Calculated properties

[r2SCAN] TiRuCoGa in No. 216, at p = 4 GPa: lowest optical phonon at the zone centre (negative if imaginary) = 235.6 cm⁻¹
[SevenNet-0 (machine-learned potential)] RbCdYF6 in No. 149: elastic constant C44 = 9.67 GPa, Poisson's ratio (Hill average) = 0.307, longitudinal speed of sound in a polycrystal = 3.230 km/s, transverse speed of sound in a polycrystal = 1.706 km/s, elastic Debye temperature = 204.9 K
[MACE-MPA-0 (machine-learned potential)] NiV2O6 in C2/m: volume = 13.5 Å³ per atom [expt.: NiV2O6 (P-1): volume = 10.88 Å³/atom (diffraction)]
[PET-MAD-S 1.6 (machine-learned potential)] Ag2PtF6 in No. 148, [1-100], [0001] shear strain component = +0.75%: energy relative to the unstrained cell = 0.019 meV/atom, shear stress = 0.079 GPa
[r2SCAN] InGa2N2As in No. 156, biaxially strained by +3.6% in the (10-10) plane: lowest optical phonon at the zone centre (negative if imaginary) = 63.42 cm⁻¹
[r2SCAN] BaPdGeSi2 in No. 107: density of states within about 0.2 eV of the Fermi level = 0.337 states/eV per atom
[PBEsol] Mg3HgZn4Te8 in No. 156: elastic Debye temperature = 184.9 K
[HSEsol] WMoSiGe3 in No. 8, [100] axis strained uniaxially by +1%: calculated band gap = 0.00 eV
[r2SCAN] layered LiMoO2 in No. 166, at p = 2 GPa: lattice constant a = 2.760 Å, lattice constant c = 15.99 Å, density = 6.371 g/cm³, mean distance to the nearest neighbour = 2.059 Å, shortest distance from Li to its first shell of neighbours = 2.040 Å, longest distance from Li to its first shell of neighbours = 2.040 Å [expt.: LiMoO2 (R-3m) at ambient pressure: a = 2.866, c = 15.474 Å (neutron powder diffraction)]
[rSCAN] PtAu4 in No. 87 (remark: doubtful): density of states within about 0.4 eV of the Fermi level = 0.350 states/eV per atom
[PBEsol] HfTiIr2Cu2Ga2 in No. 115: volume = 14.4 Å³ per atom
[PBEsol] In3GaAsSb3 in No. 6 (remark: without LO-TO splitting): top optical phonon = 208 cm⁻¹
[GW (G0W0@r²SCAN)] Al3BP4 in R3m: calculated smallest direct gap = 2.168 eV
[SCAN] Sc3Bi2S in No. 12: density of states within about 0.4 eV of the Fermi level = 0.434 states/eV per atom
[HSE06] MgBi2O6 in P42/mnm, +3% uniaxial strain along [001]: calculated smallest direct gap = 0.841 eV [expt.: unstrained MgBi2O6 (P42/mnm): band gap = 1.8 eV (powder, optical band gap)]
[PBEsol] AlBNP in Pmc21, +1% biaxial strain in the (001) plane: calculated band gap = 0.65 eV
[TASK] MoPtO4 in I41md, on the lattice of MnPtO4: density of states within about 0.4 eV of the Fermi level = 0.486 states/eV per atom
[LAK] FeSi in No. 221: volume = 10.3 Å³ per atom
[PBEsol] SrHfPtAs2 in No. 119: volume = 22.0 Å³ per atom
[MS0] Sr2YAgSe4 in No. 10: hole mass (harmonic mean over directions) = 0.542 m_e
[r2SCAN] MgTiIrTl in F-43m: mean electron mass = 2.02 electron masses
[HSE06] Cs2SrF4 in No. 139, at p = 1 GPa (remark: without LO-TO splitting): top optical phonon = 370 cm⁻¹
[rVV10] PbBrI in No. 166, biaxially strained by +2% in the (0001) plane: lowest optical phonon at the zone centre (negative if imaginary) = 19.36 cm⁻¹
[PBEsol] RuSn2 in No. 140, biaxially strained by +1% in the (110) plane: lowest optical phonon at the zone centre (negative if imaginary) = 75.05 cm⁻¹
[vdW-DF-cx] Ba4PBiO in I4mm: mean electron mass = 0.19 electron masses
[PBEsol on HSE06 bands + spin-orbit coupling] Ca2Ge in Fm-3m: electron mobility at 300 K (mean over directions) = 127.1 cm²/(V s), electron mobility at 300 K (in the strained plane, on average) = 127.1 cm²/(V s), electron mobility at 300 K (normal to the strained plane) = 127.1 cm²/(V s)
[r2SCAN] ScInBiO2 in No. 107, (001)-plane biaxial strain: +2.4%, cell clamped out of plane: lowest optical phonon at the zone centre (negative if imaginary) = -42.95 cm⁻¹
[PET-OMAD-S (machine-learned potential)] chalcopyrite BeSiAs2: bulk modulus = 76 GPa
[r²SCAN+rVV10] NiPd3Co4 in No. 21: net moment = 1.20 μB per atom
[r2SCAN] Mg4SnS4Te in No. 160: volume = 20.6 Å³ per atom
[revTPSS] CuNiP in No. 129: energy of formation = -0.26 eV per atom
[r2SCAN] TaV2Pd9 in No. 164: energy of formation = -0.36 eV per atom